[GFN1-xTB (tight binding)] Nb: average volume per atom = 19.1 A^3/atom [experimental value: volume 18.56 Å³/atom (diffraction)]
[MACE-MPA-0 (machine-learned potential)] Gd2HfN2S2 (space group I4/mmm): lowest ω_opt(Γ) (< 0 if imaginary) = -94.44 cm^-1
[PBEsol+SOC] Mn2CoAl (space group F-43m): highest spin magnetic moment among all atomic sites = 3.049 Bohr magnetons, maximum on-site orbital magnetic moment (absolute value) = 0.059 Bohr magnetons
[PET-MAD-S 1.6 (machine-learned potential)] Ag3Al5 (space group Pmmm): bulk modulus B = 92 GPa
[DFT (LDA)] MoPtAgAl (space group F-43m): magnetization M = 0.15 Bohr magnetons per atom
[DFT-PBEsol] Cs4PtO4 (space group C2/m): average volume per atom = 23.5 A^3/atom
[sX-LDA] zeta-Nb2O5: computed lowest direct band-gap energy E_dir = 4.071 eV [experimental value: Nb2O5 (orthorhombic, Pbam): band gap 3.5 eV]
[rMS-RPBEl] γ′-TaCo3: density of states N(E) averaged over approximately E_F ± 0.2 eV = 0.655 states/eV per atom, average band velocity magnitude at E_F = 3.038 10⁵ m/s